DFT results

ScGaSe2O6F2 (Pm), in the LuScSe2O6F2 lattice; DSH; calculated smallest direct gap: 6.344 eV
Ag<sub>2</sub>HfSe<sub>3</sub> (#44); HSE06 (remark: doubtful: it includes the strain energy of another functional's geometry); energy of formation: -0.7 eV per atom
BaAuZn2 (R-3m); MACE-MPA-0 (machine-learned potential); volume: 26 Å³ per atom
Li<sub>3</sub>Sb (#225); HSE06; calculated band gap: 1.2 eV [observed: band gap 1.25 eV (β)]
Ba<sub>2</sub>Ag<sub>2</sub>SeTeH<sub>2</sub> (#99), using the Ba<sub>2</sub>Ag<sub>2</sub>SeTeF<sub>2</sub> cell parameters; PBEsol (remark: without LO-TO splitting); top optical phonon: 787 cm⁻¹
Ta<sub>3</sub>Nb<sub>5</sub>AlGaGe<sub>2</sub> (#1); r2SCAN; volume: 17 Å³ per atom
Mg<sub>4</sub>PdGa (#97); r2SCAN (remark: without LO-TO splitting); top optical phonon: 269 cm⁻¹
Co<sub>3</sub>Ag<sub>2</sub>Ru<sub>3</sub> (#156), using the Co<sub>3</sub>Ag<sub>2</sub>Cu<sub>3</sub> cell parameters; LDA (remark: doubtful); net moment: 0.2 μB per atom
LaPdAuZn (#160); MS1; calculated band gap: 0.0 eV
rutile SnO<sub>2</sub>, ε<sub>biax</sub> = -0.75% in the (100) plane; r2SCAN; volume: 12 Å³ per atom [observed: unstrained SnO2 (P42/mnm): volume 11.92 Å³/atom (diffraction)]
BaSrZn2SiGa (P3m1); HSE06; calculated band gap: 0.0 eV
Mg<sub>2</sub>CdZn<sub>2</sub>Te<sub>5</sub> (#160); PBEsol0; calculated smallest direct gap: 2.759 eV
ZrS<sub>3</sub> (#11), ε_[100] = +1%, uniaxial; LDA (remark: without LO-TO splitting); top optical phonon: 511 cm⁻¹ [observed: unstrained ZrS3 (ZrSe3 type, P21/m): highest zone-centre phonon 530 cm⁻¹ (Ag mode, S-S pair stretch, Raman)]
Cd<sub>3</sub>ZnS<sub>2</sub>Te<sub>2</sub> (#160); LDA (remark: doubtful: it includes the strain energy of another functional's geometry); energy of formation: -0.5 eV per atom
2H-Si, uniaxially strained by +1% along [0001], zero transverse strain; PET-MAD-S 1.6 (machine-learned potential); energy relative to the unstrained cell: 1.281 meV/atom; uniaxial stress, positive in tension: 1.984 GPa
CdZn<sub>7</sub>S<sub>5</sub>Se<sub>3</sub> (#156); PBEsol (remark: doubtful); static permittivity: 10
La2AlPtGe2 (Pc); r2SCAN; mean distance from Al to its 3 nearest neighbours: 2.493 Å; mean distance from Pt to its 3 nearest neighbours: 2.510 Å
CaZrCl<sub>6</sub> (#225); PBEsol; static permittivity: 9
Y2TeH4 (R-3m); mBEEF (remark: doubtful); hole mass (harmonic mean over directions): 0.171 m_e
BiSb<sub>3</sub>O<sub>8</sub> (#5), ε<sub>biax</sub> = +3% in the (001) plane; B3LYP; calculated band gap: 3.9 eV
CuGaGe (#216); PET-OMat-S (machine-learned potential); bulk modulus: 78 GPa
Co<sub>2</sub>Pt<sub>2</sub>IrAl (#99), using the Co<sub>2</sub>Pt<sub>2</sub>NiAl cell parameters; r2SCAN; density of states within about 0.2 eV of the Fermi level: 0.773 states/eV per atom; spin polarisation near the Fermi level: -42.75 %; largest spin moment on one atom: 2.118 μB
Ti6IrPd (I4/mmm); PET-OMat-S (machine-learned potential); shear modulus (Hill average): 54.33 GPa; Young's modulus (Hill average): 144.0 GPa; elastic constant C11: 211.5 GPa; elastic constant C12: 93.67 GPa; elastic constant C13: 113.6 GPa; elastic constant C33: 175.4 GPa
SrAuAl3 (I4mm); PBEsol; elastic constant C33: 117.6 GPa; elastic constant C44: 47.37 GPa; Drude plasma energy (mean over directions): 5.365 eV; Drude plasma energy (in the basal plane): 5.400 eV; resistivity times mean free path, ρλ (mean over directions): 13.58 10⁻¹⁶ Ω m²; resistivity times mean free path, ρλ (in the basal plane): 12.91 10⁻¹⁶ Ω m²